Computed values

formula	space group	system	theory	remark	result	observed
ZrMnFe	Cm, #8	-	DFT-PBE	-	a-axis lattice constant 8.552 Å; b-axis length 4.920 Å; lattice parameter c 8.167 Å; conventional-cell β 90.50 °	-
KPbCl3	Pm-3m	-	DFT-PBE	-	lowest Γ-point phonon frequency excluding acoustic modes (imaginary reported as negative) -61.34 cm-1	-
cubic PbHfO3	-	-	HSE06@PBE	-	computed band-gap energy 3.54 eV	PbHfO3 (perovskite, Pbam): band gap 3.4 eV (optical measurement)
HfZr2Ti2N5	R3m, #160	(0001)-plane biaxial strain: +1.5%	DFT-PBEsol	-	near-Fermi-level density of states (DOS, window half-width ≈ 0.2 eV) 0.388 states/eV per atom; mean biaxial stress (tension positive) 6.883 GPa	-
TiSi3O8	I-42d, #122	I212121 ordering	DFT-PBEsol	-	mean atomic volume 18.6 Å³/atom	-
SnGeSi14	P-42m	-	DFT-PBEsol	-	a-axis lattice constant 5.520 Å; lattice parameter c 11.04 Å; density 2.886 g/cm3; avg. NN distance r_NN 2.377 Å	-
GdPd	Cmcm, #63	-1.5% strain along the [010] axis, no transverse cell relaxation	DFT-PBEsol	-	avg. NN distance r_NN 2.862 Å; minimum first-shell distance around Gd 2.864 Å; maximum distance from Gd to its first-shell neighbors 2.974 Å	-
W3GeSi5	Fmm2, #42	uniaxially strained by -3% along [001]	DFT-r2SCAN	-	a-axis lattice constant 4.598 Å; b-axis length 13.79 Å; lattice parameter c 7.626 Å; density 10.50 g/cm3; avg. NN distance r_NN 2.528 Å; minimum first-shell distance around Si 2.511 Å	-
Ga2S3	R-3c, #167	in the unit cell of In2S3	DFT-PBE	doubtful	near-Fermi-level density of states (DOS, window half-width ≈ 0.2 eV) 0.035 states/eV per atom	-
Pb2NbRuO6	P4/mmm, #123	-	DFT-r2SCAN	-	mean atomic volume 12.9 Å³/atom	-
KCu7O4	C2/m	-	SevenNet-l3i5 (machine-learned potential)	-	mean atomic volume 14.8 Å³/atom	-
SnSe	-	sheet, both in-plane lattice constants changed by -2%	PW91	-	electron affinity 3.46 eV	-
Cd3ZnS2Se2	Pm, #6	-	DFT-PBE	-	minimum first-shell distance around Se 2.497 Å; maximum distance from Se to its first-shell neighbors 2.672 Å	-
CaMn4O8	R-3m, #166	(0001)-plane biaxial strain: +0.5%	PW91	-	near-Fermi-level density of states (DOS, window half-width ≈ 0.4 eV) 0.405 states/eV per atom; spin polarisation near the Fermi level -99.61 %; maximum site-projected spin moment 2.372 μB	-
CsCu3S2	P-3m1, #164	-	DFT-PBE	-	mean atomic volume 28.8 Å³/atom	-
BeSiN2	P-6m2	-	DFT (LDA)	doubtful: it includes the strain energy of another functional's geometry	formation enthalpy -0.48 eV per atom	-
cubic AlBiO3	-	-	MACE-MPA-0 (machine-learned potential)	-	longitudinal sound velocity v_l (polycrystalline) 6.234 km s⁻¹; shear sound speed (polycrystalline) 3.472 km s⁻¹; θ_D from elastic constants 517.1 K	-
CdZn3S3Se	R3m, #160	-	DFT-r2SCAN	-	CBM effective mass 0.17 m_e	-
In4S3Te3	C2/m, #12	(100)-plane biaxial strain: +2%	r2SCAN+rVV10	-	a-axis lattice constant 19.58 Å; b-axis length 4.044 Å; lattice parameter c 7.202 Å; density 5.503 g/cm3; avg. NN distance r_NN 2.682 Å; minimum first-shell distance around Te 2.818 Å	-
BiSe	Fm-3m, #225	-	DFT-PBE	-	near-Fermi-level density of states (DOS, window half-width ≈ 0.2 eV) 0.750 states/eV per atom; mean Fermi speed 9.395 10⁵ m/s; second-order elastic constant C11 107.0 GPa; second-order elastic constant C12 29.80 GPa; second-order elastic constant C44 -9.70 GPa	-
KCuVN2	P-4m2	-	DFT-HSE06	-	net magnetization 0.20 Bohr magnetons per atom	-
CdIn4As4Te	R3m, #160	-	DFT-r2SCAN	-	formation enthalpy -0.40 eV per atom	-
LiBiZr2O6	P4/mmm, #123	-	DFT (LDA)	doubtful: it includes the strain energy of another functional's geometry	formation enthalpy -2.77 eV per atom	-
monoclinic ZrO2	-	(010)-plane biaxial strain: -1.5%	rSCAN	-	computed minimum direct band gap 4.152 eV	unstrained ZrO2 (monoclinic, P21/c): smallest direct gap 5.3 eV (electron energy loss spectroscopy)